Calculated properties

We ran GFN1-xTB (tight binding) on Ti2Pt3Se10 [P-3m1] and found that its electronic DOS in a window of about ±0.4 eV centered on the Fermi energy is 0.629 states/eV per atom.

We ran HSE06 hybrid DFT on Pb substituting for Ga (site 3 of 3) in Ga3AlAs2P2 [P1] (1 in 12) (remark: doubtful) and found that its total spin magnetic moment of the cell is 0.000 μ_B and its largest on-site spin moment is 0.000 μ_B.

We ran r2SCAN meta-GGA on a (100)-oriented surface of ZrTiSn₂ [Pmn2₁, orthorhombic] (d_slab = 6.3 Å) and found that its electronic DOS in a window of about ±0.2 eV centered on the Fermi energy is 0.572 states/eV per atom.

We ran GGA-PBEsol on Bi2Sb2STe5 [Cm] and found that its E_f is -0.17 eV atom⁻¹.

When the (110) surface of B19 TiPd [Pmma] (9.6 Å film) is calculated with optB86b-vdW, the electronic DOS in a window of about ±0.2 eV centered on the Fermi energy is 1.235 states/eV per atom.

We ran GGA-PBE on Mo2CoNi [Pmmm] and found that its average volume per atom is 13.1 Å³ per atom.

We ran PBEsol+U on Ca₂CrWO₈ [I4̄m2, tetragonal] and found that its B_0 is 78 GPa.

When a (112̄0)-oriented surface of InAlN₂ [P3m1, trigonal] (d_slab = 6.6 Å) is calculated with GGA-PBEsol, the E_vac − E_VBM is 5.40 eV.

We ran PET-MAD-S 1.6 (machine-learned potential) on MoGeSi [I4mm, tetragonal] and found that its average volume per atom is 14.1 Å³ per atom.

When CoPd [P4/mmm] is calculated with GGA-PBE, the theoretical density is 10.27 g/cm³, the average nearest-neighbor distance is 2.659 angstrom, the average distance between Pd and its 12 nearest neighbours is 2.664 angstrom and the average distance between Co and its 12 nearest neighbours is 2.664 angstrom.

We ran LAK on wurtzite BP [P63mc] and found that its theoretical minimum direct band gap is 3.088 eV. As measured, BP (F-43m) has a smallest direct gap of 4.25 eV (film, photo- and electroreflectance).

When a (110)-oriented surface of purple plague (AuAl₂) [Fm3̄m, cubic] (d_slab = 10.7 Å) is calculated with r2SCAN meta-GGA (remark: doubtful: it includes the strain energy of another functional's geometry), the E_surf is 1.31 J/m².

We ran MS2 on a (112̄0)-oriented surface of AlGaP₂ [P3m1, trigonal] (d_slab = 9.7 Å) and found that its electron affinity is 3.87 eV.

We ran DFT-LDA on a 2D sheet of PbSiAs₂ [R3m, rhombohedral] (2 monolayers) and found that its theoretical energy band gap is 0.00 eV.

When B substituting for N in Ti4CN [I-4m2] (1 in 5) is calculated with MACE-MPA-0 (machine-learned potential), the substitutional energy is 3.10 eV.

When neutral antisite Nb on the Ti sublattice (site 2 of 3) in Ti₃NbB₄ [Pm, monoclinic] (32-atom supercell, -2.4% in-plane biaxial strain, (010)-oriented in the ordered crystal's frame) is calculated with GGA-PBEsol, the electronic DOS in a window of about ±0.4 eV centered on the Fermi energy is 0.452 states/eV per atom.